Calculated properties

triclinic Al₁₁RhCa (space group P-1), neutral missing aluminum atom (next to 12 Al, 1 Ca and 1 Rh), 26-atom supercell; PBEsol; electronic DOS in a window of about ±0.4 eV centered on the Fermi energy 0.380 states/eV per atom
cubic La₂O₃, lead dopant on a lanthanum site (site 1 of 2), sublattice concentration 1/16; HSE06; calculated maximum gap around the Fermi energy 2.742 eV; calculated ε(lowest unoccupied) − ε(highest occupied) 1.005 eV; net magnetic moment of the simulation cell (spin only) 1 Bohr magnetons; maximum local spin moment 0.257 Bohr magnetons [observed: La2O3 (C-form, Ia-3): optical gap 5.6 eV (film, onset of strong absorption, UV absorption edge)]
hexagonal Al₆MnSi₂ (space group P-62m), (10-10) facet, film thickness 11.8 Å; LDA (remark: doubtful: it includes the strain energy of another functional's geometry); surface formation energy 1.10 J m-2
monoclinic Ga₈P₂As₅Sb (space group Pm), zinc dopant on a gallium site (site 5 of 8), sublattice concentration 1/16; r2SCAN; substitution energy 0.56 eV
tetragonal Rh₈Ir (space group I4/mmm); r2SCAN; formation energy -0.01 eV per atom
tetragonal AlGaSb₂ (space group I-42d); r2SCAN; hole eff. mass (directional harmonic avg.) 0.139 m_e
rhombohedral Al₃GaP₃Sb (space group R3m); PBEsol; bulk modulus B 75 GPa
BaAg2HfSe4 (space group I222), (001) surface, 4.2 Å film; rMS-RPBEl; ionization potential (IP) 5.52 eV
tetragonal ZnCd₂SeTe₂ (space group I-4m2); HSE06; calculated band-gap energy 1.47 eV
MgZn2Al2 (space group I4/mmm), (100) surface, 7.7 Å film; HSEsol; calculated band-gap energy 0.00 eV
monoclinic In₅P₃Sb₂ (space group C2); r2SCAN; formation energy -0.30 eV per atom
monoclinic InAgMg₂Se₄ (space group Cm), (010) facet, film thickness 4.3 Å; r2SCAN; CBM depth below vacuum 3.71 eV
trigonal GaB₂P₂Sb (space group P3m1), (11-20) facet, film thickness 3.6 Å; HSE06; calculated band-gap energy 1.99 eV
tetragonal SnCu₃Pt₄ (space group I4/mmm), (100) facet, film thickness 8.0 Å; r2SCAN; work function φ 4.95 eV
rhombohedral RhIr (space group R-3m), neutral carbon at an interstitial site, 32-atom simulation cell, Rh-rich chemical potentials; mBEEF (remark: doubtful: it includes the strain energy of another functional's geometry); ΔE_f 1.72 eV
rhombohedral GaAgTe₂ (space group R3m), (11-20) facet, film thickness 8.9 Å; rMS-RPBEl; calculated E_g^dir 0.811 eV [observed: bulk GaAgTe2 (I-42d): band gap 1.32 eV]
SnSb3 (space group Pmm2), As substituting for Sb (next to 2 Sb and 4 Sn), 1 in 24; PET-MAD-S 1.6 (machine-learned potential); substitution energy -0.01 eV
trigonal VMnCsCl₆ (space group P312), (11-20) facet, film thickness 9.5 Å; r2SCAN (remark: doubtful: the reference from which the result counts may be unsound); surface formation energy 0.14 J m-2
tetragonal Ba₂AsH (space group P4/nmm); HSE06; atomic volume 28.6 Å3/atom
orthorhombic AlTi (space group Pmma); MACE-MPA-0 (machine-learned potential); formation energy -0.34 eV per atom [observed: AlTi (P4/mmm): formation enthalpy -72.8 kJ/mol (298 K)]
Ta3Sn (space group P4/mmm), neutral Sn-on-Ta antisite (site 1 of 2), 32-atom cell; mBEEF; electronic DOS in a window of about ±0.4 eV centered on the Fermi energy 0.662 states/eV per atom
tetragonal Ni₂PdRhGe₂ (space group P4mm); SCAN+rVV10; electronic DOS in a window of about ±0.4 eV centered on the Fermi energy 0.441 states/eV per atom
tetragonal Zr₅Hf₄Mg (space group P4/mmm); MACE-MPA-0 (machine-learned potential); lowest optical-branch frequency at the BZ center (negative for an imaginary mode) 33.32 1/cm
trigonal In₄PAsSb₂ (space group P3m1), (11-20) facet, film thickness 11.0 Å; PBEsol; surface formation energy 0.38 J m-2
orthorhombic Ga₂InZnBa (space group Imm2), (010) facet, film thickness 11.3 Å; LDA; work function φ 3.36 eV
trigonal OsHfAs (space group P31m), neutral missing hafnium atom, 27-atom supercell; optB88-vdW; electronic DOS in a window of about ±0.4 eV centered on the Fermi energy 0.381 states/eV per atom
calcite-type FeBO3 (space group R-3c), neutral O vacancy, 40-atom cell; r2SCAN50 (remark: doubtful); calculated maximum gap around the Fermi energy 4.667 eV
rhombohedral CrKS₂ (space group R3m), neutral missing sulfur atom (site 2 of 2), 28-atom supercell; r2SCAN+rVV10; net magnetic moment of the simulation cell (spin only) 23 Bohr magnetons; maximum local spin moment 3.287 Bohr magnetons
orthorhombic Zn₂Ni₃La (space group Cmcm), (110) facet, film thickness 18.4 Å; HSE06; calculated band-gap energy 0.00 eV
triclinic SnK₂Se₃ (space group P-1), neutral selenium antisite on the tin site, 36-atom supercell, elemental reference states; HSE06; ΔE_f 2.30 eV
orthorhombic AuCsS (space group Cmcm), (100) facet, film thickness 10.4 Å; LDA; surface formation energy 0.22 J m-2
ZrPt2Si2 (space group P4/nmm), neutral Zr interstitial, 40-atom cell, from the pure elements; LDA (remark: doubtful: it includes the strain energy of another functional's geometry); ΔE_f 3.08 eV